Computed values

When AgCuSn in I4/mmm, #139 is calculated with PBEsol+D3(BJ), the volume is 17 Å³/atom.
When FeI3 in C2/m, #12 is calculated with r2SCAN+rVV10, the volume is 35 Å³/atom.
We ran DFT (PBEsol) on Cd4Hg2S3Se3 in P3m1, #156 (-0.8% biaxial strain in the (0001) plane) and found that its volume is 26 Å³/atom.
When SeSn2Te3Zn2 in Cmmm, #65 is calculated with r2SCAN meta-GGA, the volume is 27 Å³/atom.
We ran r2SCAN meta-GGA on BaCu2SnS4 in I222 (at 1 GPa) and found that its volume is 24 Å³/atom.
We ran EAM (force field) on Ta5Ti2 in R-3m, #166 and found that its volume is 18 Å³/atom.
We ran HSE06 hybrid DFT on Cs2O8S2Sr in R-3m, #166 and found that its volume is 17 Å³/atom.
We ran r2SCAN meta-GGA on Pb7S5Se2 in R-3m and found that its volume is 27 Å³/atom.
When MoPt3Ni in C2/c is calculated with DFT (PBEsol), the volume is 14 Å³/atom.
We ran DFT (PBEsol) on Pt2Se6Te in P-31m, #162 and found that its volume is 21 Å³/atom.
We ran PET-MAD-S 1.6 (machine-learned potential) on C2NbSiTi3 in Cmcm, #63 and found that its volume is 13 Å³/atom.
When BiO6Sc3 in R-3, #148 is calculated with HSE06 hybrid DFT, the volume is 14 Å³/atom.
When AlIn5P3Sb3 in Amm2, #38 is calculated with DFT (PBEsol), the volume is 24 Å³/atom.
We ran DFT (PBEsol) on HfP4Ti2 in Immm, #71 and found that its volume is 15 Å³/atom.
We ran r2SCAN meta-GGA on La2NiO4 in I4/mmm (+1% biaxial strain in the (001) plane) and found that its volume is 14 Å³/atom. Experimentally, unstrained La2NiO4 (I4/mmm) has a volume of 13.52 Å³/atom (diffraction).
When O11Sc4Ta2 in P-1, #2 is calculated with SevenNet-l3i5 (machine-learned potential), the volume is 11 Å³/atom.
When Na2CaHfTe4 in P2/m is calculated with DFT (PBEsol), the volume is 30 Å³/atom.
When CN3Nb3Ti in P3m1, #156 (+1.6% biaxial strain in the (0001) plane) is calculated with OFR2, the volume is 11 Å³/atom.
When BaBiHgK in F-43m, #216 is calculated with HSE06 hybrid DFT, the volume is 38 Å³/atom.
We ran SevenNet-l3i5 (machine-learned potential) on AlC2NbW2 in P6_3/mmc, #194 and found that its volume is 13 Å³/atom.
We ran HSE06 hybrid DFT on UCuP2 in I4/mmm (+1.5% biaxial strain in the (001) plane) (remark: doubtful) and found that its volume is 17 Å³/atom.
When GePd3 in P6_3/mmc, #194 is calculated with r2SCAN+rVV10, the volume is 15 Å³/atom.
When In2K2S3Te in C2, #5 is calculated with HSE06 hybrid DFT, the volume is 33 Å³/atom.
When Ti4CrMoPt2 in P4/mmm is calculated with r2SCAN meta-GGA (remark: doubtful: the cells may be in different spin or electronic states, so their differences needn't come from the stated change), the volume is 15 Å³/atom.
When AuF6Ir in R-3, #148 is calculated with SevenNet-0 (machine-learned potential) (remark: doubtful: it relaxed to a cell whose proportions differ from the given one's by over 8%), the volume is 15 Å³/atom.
When TeZn in F-43m, #216 is calculated with r2SCAN meta-GGA, the volume is 29 Å³/atom. In experiments on it, the volume is 28.22 Å³/atom (diffraction).
When C9H11ClN2O in P-1, #2 (at 1.5 GPa) is calculated with PET-OMAD-S+D3(BJ) (machine-learned potential), the volume is 9 Å³/atom. In experiments on C9H11ClN2O (P-1) at ambient pressure, the volume is 10.41 Å³/atom (293 K, diffraction).
When Ru2Si3 in P-3m1, #164 is calculated with AM05, the volume is 14 Å³/atom. When Ru2Si3 (P-4c2) is measured, the volume is 13.47 Å³/atom (diffraction).
When Au2Ge7La4Ni6Si in I-42m, #121 is calculated with HSE06 hybrid DFT, the volume is 18 Å³/atom.
We ran PBEsol+D3 on Cd4O5Zn in R3m, #160 (at 4 GPa) and found that its volume is 14 Å³/atom.
We ran r2SCAN meta-GGA on 4H-Si and found that its volume is 20 Å³/atom. When Si (Fd-3m) is measured, the volume is 20.02 Å³/atom (298 K, diffraction).
When Hg2Se4TeZn3 in Imm2, #44 is calculated with DFT (PBEsol), the volume is 26 Å³/atom.